r2SCAN gives ZrTiV2Si4 (space group Pmm2) a lattice constant a of 3.536 Å, a lattice constant b of 7.257 Å, a lattice constant c of 4.665 Å, a density of 4.901 g/cm³ and a mean distance to the nearest neighbour of 2.515 Å. r2SCAN gives Ti8Al4CN3 (space group P-3m1) ((0001)-plane biaxial strain: -1%) a lattice constant a of 2.971 Å, a lattice constant c of 27.43 Å, a density of 4.317 g/cm³, a mean distance to the nearest neighbour of 2.264 Å, a shortest distance from C to its first shell of neighbours of 2.080 Å and a longest distance from C to its first shell of neighbours of 2.080 Å. PBE predicts that InGa2N3 (space group Cm) ((100)-plane biaxial strain: +1%) has a lattice constant a of 5.757 Å, a lattice constant b of 10.12 Å, a lattice constant c of 5.840 Å, a density of 6.145 g/cm³, a mean distance to the nearest neighbour of 2.006 Å and a shortest distance from Ga to its first shell of neighbours of 1.952 Å. r2SCAN gives CSi3 (space group P3m1) ((0001)-plane biaxial strain: +2.4%) a lattice constant a of 3.499 Å, a lattice constant c of 11.58 Å, a density of 2.604 g/cm³, a mean distance to the nearest neighbour of 2.058 Å, a shortest distance from C to its first shell of neighbours of 1.901 Å and a longest distance from C to its first shell of neighbours of 2.098 Å. PBEsol predicts that MgS (space group P63mc) (initial space group P63mc) has a lattice constant a of 4.003 Å, a lattice constant c of 26.02 Å, a density of 2.074 g/cm³, a mean distance to the nearest neighbour of 2.446 Å and a shortest distance from Mg to another atom of 2.443 Å. In the lab, MgS (Fm-3m) shows a density of 2.68 g/cm³ (pycnometry). PBEsol predicts that Fe6PtNi (space group P4/mmm) (+1.5% uniaxial strain along [110]) has a lattice constant a of 3.959 Å, a density of 10.33 g/cm³, a mean distance to the nearest neighbour of 2.468 Å, a shortest distance from Ni to its first shell of neighbours of 2.445 Å, a longest distance from Ni to its first shell of neighbours of 2.445 Å and a mean transverse strain of -0.636 %. PBEsol predicts that ZrO2 (space group Pca21) (uniaxial [001] strain of -1.2%) has a lattice constant a of 5.272 Å, a lattice constant b of 5.069 Å, a lattice constant c of 5.013 Å, a density of 6.109 g/cm³, a mean distance to the nearest neighbour of 2.066 Å and a shortest distance from O to its first shell of neighbours of 2.037 Å. Experiment gives ZrO2 (Pca21) a = 5.26, b = 5.068, c = 5.077 Å (diffraction, on the paper's own axes). Experiment gives unstrained ZrO2 (phase not stated) a density of 5.76 g/cm³. PBE gives NbVN2 (space group P3m1) a lattice constant a of 2.864 Å, a lattice constant c of 11.09 Å, a density of 7.247 g/cm³, a mean distance to the nearest neighbour of 2.137 Å, a shortest distance from Nb to its first shell of neighbours of 2.191 Å and a longest distance from Nb to its first shell of neighbours of 2.241 Å. PBEsol gives greenockite (CdS) ((0001)-plane biaxial strain: +2.4%) a lattice constant a of 4.229 Å, a lattice constant c of 6.564 Å, a density of 4.720 g/cm³, a mean distance to the nearest neighbour of 2.544 Å, a shortest distance from Cd to its first shell of neighbours of 2.544 Å and a longest distance from Cd to its first shell of neighbours of 2.551 Å. Measurements on unstrained CdS (greenockite, hexagonal, P63mc) find a density of 4.82 g/cm³. Measurements on unstrained CdS (wurtzite, P63mc) find a = 4.16, c = 6.76 Å (300 K). PBE+D3(BJ) predicts that rhombohedral WS2 ((0001)-plane biaxial strain: -3.6%) has a lattice constant a of 3.043 Å, a lattice constant c of 18.44 Å, a density of 8.351 g/cm³, a mean distance to the nearest neighbour of 2.387 Å, a shortest distance from W to its first shell of neighbours of 2.386 Å and a longest distance from W to its first shell of neighbours of 2.387 Å. As measured, unstrained WS2 (3R, R3m) has a = 3.162, c = 18.5 Å and a density of 7.73 g/cm³. PBE predicts that K2Te (space group Fm-3m) has a lattice constant a of 8.237 Å, a density of 2.446 g/cm³, a mean distance to the nearest neighbour of 3.567 Å, a shortest distance from K to its first shell of neighbours of 3.567 Å and a longest distance from K to its first shell of neighbours of 3.567 Å. In the lab, it shows a = 8.168 Å (antifluorite) and a density of 2.51 g/cm³ (fluorite, X-ray). r2SCAN gives NiAs-type PtSn (space group P63/mmc) a lattice constant a of 4.140 Å, a lattice constant c of 5.480 Å, a density of 12.81 g/cm³ and a mean distance to the nearest neighbour of 2.748 Å. Measurements on PtSn (P63/mmc) find a = 4.1, c = 5.42 Å (NiAs type) and a density of 13.18 g/cm³ (niggliite, nickeline group). r2SCAN gives ZrTiN2 (space group C2/m) (uniaxial [001] strain of -4.5%) a lattice constant a of 13.72 Å, a lattice constant b of 3.188 Å, a lattice constant c of 5.974 Å, a density of 6.532 g/cm³, a mean distance to the nearest neighbour of 2.156 Å and a shortest distance from Ti to its first shell of neighbours of 2.116 Å. PBEsol predicts that Pb2SiGe3 (space group Cm) has a lattice constant a of 14.18 Å, a lattice constant b of 4.268 Å, a lattice constant c of 6.079 Å, a density of 6.596 g/cm³, a mean distance to the nearest neighbour of 2.525 Å and a β of the conventional cell of 115.3 °. PBEsol predicts that B2 RhAl (space group Pm-3m) (at 5 GPa) has a lattice constant a of 2.950 Å, a density of 8.399 g/cm³, a mean distance to the nearest neighbour of 2.555 Å, a shortest distance from Rh to its first shell of neighbours of 2.555 Å, a longest distance from Rh to its first shell of neighbours of 2.555 Å and a change in volume of -2.209 %. As measured, RhAl (B2, Pm-3m) at ambient pressure has a = 2.981 Å. As measured, RhAl (Pm-3m) at ambient pressure has a density of 8.1 g/cm³ (X-ray). PBE gives Cs3NiPb4 (space group Cmcm) a lattice constant a of 7.696 Å, a lattice constant b of 17.22 Å and a lattice constant c of 9.985 Å.